DFT results

| Compound | Symmetry | Functional | Remark | Volume [Å³/atom] | measured |
|---|---|---|---|---|---|
| alpha-potassium hydrogen fluoride | - | GGA-PBE | - | 14.3 | volume = 13.68 Å³/atom (diffraction) |
| geikielite (magnesium titanium trioxide) | R-3 | rVV10 | - | 10.6 | volume = 10.26 Å³/atom (diffraction) |
| gamma-silver tungsten oxide | - | BEEF-vdW | - | 15.7 | - |
| Lu5Ge3 | P63/mcm | RPBE | - | 23.9 | - |
| tetragonal gadolinium copper oxide | I4/mmm | r²SCAN+D3 | - | 12.6 | volume = 12.85 Å³/atom (diffraction) |
| huntite-type gadolinium ferroborate | - | vdW-DF-cx | - | 10.0 | volume = 9.87 Å³/atom (297 K, diffraction) |
| CuNb3O8 | P21/c | DFT-LDA | - | 11.0 | volume = 11.67 Å³/atom (diffraction) |
| tetragonal Ba<sub>3</sub>InS<sub>4</sub>Cl | I4/mcm | GGA-PBE | - | 28.8 | volume = 27.93 Å³/atom (296 K, diffraction) |
| HgF | I4/mmm | rVV10 | - | 19.0 | volume = 18.25 Å³/atom (diffraction) |
| Tl2SeO4 | Pnma | BEEF-vdW | it relaxed far from the starting structure | 21.6 | volume = 18.84 Å³/atom (291 K, diffraction) |
| orthorhombic perovskite lanthanum gallium oxide | - | rev-vdW-DF2 | - | 12.0 | volume = 11.74 Å³/atom (diffraction) |
| CsCl-type caesium bromide | - | r²SCANh | - | 40.3 | - |
| orthorhombic samarium monoaluminate | Pnma | r2SCAN meta-GGA | - | 10.4 | volume = 10.46 Å³/atom (diffraction) |
| orthorhombic iridium disulphide | Pnma | MS2 | - | 16.7 | volume = 16.54 Å³/atom (diffraction) |
| luberoite (Pt<sub>5</sub>Se<sub>4</sub>) | - | MACE-MPA-0 (a learned potential that was trained on PBE), at its own relaxed structure and not DFT's | - | 19.2 | volume = 18.35 Å³/atom (diffraction) |
| orthorhombic chromium monoboride | Cmcm | GGA-PBEsol | - | 8.1 | volume = 8.50 Å³/atom (diffraction) |